{"compound": "beryllium gallium telluride (BeGa₂Te₄)", "space_group": "I-4", "system": "-1% isotropic strain within the (001) plane", "method": "HSE06", "calculated smallest direct gap [eV]": 1.909, "hole conductivity effective mass (directional harmonic mean) [m_0]": 0.260, "strain energy Es [meV per atom]": 1.369, "average in-plane stress (tensile positive) [GPa]": -0.732}
{"compound": "Ag₂Ba₂O₂Te₂Zn", "space_group": "I4/mmm", "method": "LDA+U", "remark": "doubtful: the gap is so narrow that the bands may be crossed or inverted", "calculated smallest direct gap [eV]": 0.032}
{"compound": "magnesium hafnium zirconium nitride (Mg₂HfZrN₄)", "space_group": "P2/m", "system": "+1% isotropic strain within the (001) plane", "method": "HSE06", "calculated smallest direct gap [eV]": 2.111, "hole conductivity effective mass (directional harmonic mean) [m_0]": 0.472, "strain energy Es [meV per atom]": 3.288, "average in-plane stress (tensile positive) [GPa]": 4.583}
{"compound": "CH₆N₃O₄Re", "space_group": "P-1", "system": "4 GPa", "method": "DD-RSH-CAM+SOC", "calculated smallest direct gap [eV]": 6.197, "median ħω of optical transitions [eV]": 11.56}
{"compound": "wurtzite CdTe", "space_group": "P63mc", "method": "HSE06", "calculated smallest direct gap [eV]": 1.599, "experimental value": "CdTe (P63mc): band gap = 1.47 eV (film, UV-Vis absorption)"}
{"compound": "C₁₃H₁₁Br₂N₂Sb", "space_group": "Cm", "system": "+2% biaxial strain in (001), no Poisson relaxation", "method": "DD-r2SCANH", "calculated smallest direct gap [eV]": 4.359}
{"compound": "Hf-Pd-Ga-Bi compound Hf₂Pd₂GaBi", "space_group": "P-4m2", "method": "QSGW", "calculated smallest direct gap [eV]": 0.446}
{"compound": "AsK₂PSi", "space_group": "Ima2", "system": "-1.6% uniaxial deformation along [001]", "method": "r2SCAN50", "calculated smallest direct gap [eV]": 4.558}
{"compound": "Cl₂HgSSb₂Se", "space_group": "Cm", "method": "HSE06", "calculated smallest direct gap [eV]": 1.927}
{"compound": "tetragonal urea (CH₄N₂O)", "system": "6 GPa", "method": "GW (G₀W₀@HSE06)", "calculated smallest direct gap [eV]": 8.446, "experimental value": "CH4N2O (P-421m) at ambient pressure: optical gap = 6.18 eV (optical data)"}
{"compound": "strontium aluminum niobate (Sr₂AlNbO₆)", "space_group": "P4/mmm", "system": "+2% uniaxial deformation along [001]", "method": "PBEsol", "calculated smallest direct gap [eV]": 1.233}
{"compound": "scandium carbide (Sc₄C₃)", "space_group": "I-43d", "system": "-0.8% isotropic strain within the (110) plane", "method": "r2SCAN", "calculated smallest direct gap [eV]": 0.526}